Calculations on the (100) surface of ZnGaAsS (Pmm2) with r²SCAN+rVV10 (remark: from the mean of two faces 0.7 eV apart) yield an ionization potential (semilocal DFT) of 5.11 eV and an electron affinity χ from a semilocal functional of 4.41 eV.

Calculations on CrPt8 (I4/mmm) with r2SCAN meta-GGA yield an elongation of the Wulff shape of 1.08, an equilibrium morphology flatness of 1, a percentage area of the main crystallographic form in the equilibrium habit of 57.6 %, a mean surface energy of the equilibrium morphology of 1.84 J/m2, an E_f of a 5 nm nanoparticle of 0.053 eV atom⁻¹ and a degree of sphericity of the equilibrium crystal habit of 0.93.

With the study of a defect (r²SCAN, against HSE06's band edges), we obtain for an Ag interstitial (Ag(i)) in antifluorite Mg2C a defect formation energy at mid-gap under the most favorable growth conditions of 3.98 eV and an interstitial formation energy at mid-gap (elemental reference) of 3.43 eV.

Calculations on AlSiCN (P3m1) with r²SCAN+rVV10 yield a mass density of 3.25 g/cm^3, a decomposition energy ΔE_d (compound minus competing phases) of 39 meV/atom and an E_coh of 6.23 eV atom⁻¹.

Calculations on Hg2Al(BC4N4)3(CN)4 (P3m1) with HSE06+D3 yield an atomic volume of 17.5 Å³ per atom.

With r²SCAN, against HSE06's band edges, we obtain for a Na interstitial (Na(i)) in β-MgMoO4 (C2/m) a donor transition level below the conduction band minimum of 1.53 eV and a depth ΔE of the deepest defect level from the closer of E_c and E_v of 1.53 eV.

Calculations on Sr3Ir2O7 (P2/c) with r2SCAN meta-GGA yield a magnetic moment of 0.00 μB per atom.

With RPBE, we obtain for NiSi2 (Fm-3m) (compare: elements) a volume calculated with the RPBE functional of 13.71 Å³ per atom and a RPBE enthalpy of formation ΔH_f at 0 K of -0.314 eV atom⁻¹. Experimentally, it has a volume of 13.17 Å³/atom (diffraction) and a formation enthalpy of -94.2 kJ/mol (298 K).

With HSEsol, we obtain for BaCu2Te2 (Pnma) a calculated E_gap of 1.17 eV.

With HSE06 hybrid DFT, we obtain for Al2S3 (Cc) a calculated smallest direct gap of 4.08 eV. In the lab, Al2S3 (α, P61) shows a band gap of 4.1 eV (300 K).

Calculations on the (11-1) surface of Au9Si2O8(NO3) (P1) with r2SCAN meta-GGA yield a specific surface energy of 0.24 J/m2.

With r²SCAN+rVV10, we obtain for Ba6Zn2Ga (I4/mmm) (remark: the magnetic order is undecided) a maximum local magnetic moment of 0.09 μB, a magnetic polarization J of 0.01 T, a Fermi-level spin polarization magnitude of 1 % and a lowest energy among non-FM spin configurations, referenced to FM of 3 meV per magnetic atom.

With r2SCAN meta-GGA, we obtain for a neutral Bi monovacancy (VBi) in Ca2BiScO6 (P21/c) (Bi-rich regime) a formation energy E_f of 8.87 eV.

Calculations on FeBi (P63/mmc) with r2SCAN meta-GGA yield a magnetic moment of 1.36 μB per atom.

With r2SCAN meta-GGA, we obtain for Bi16Sc15NbO48 (P1) a rigidity modulus of 43 GPa and a modulus of elasticity of 110 GPa.

With r²SCAN+rVV10, we obtain for BaZnBiAs (I4/mmm) an atomic volume of 28.1 Å³ per atom.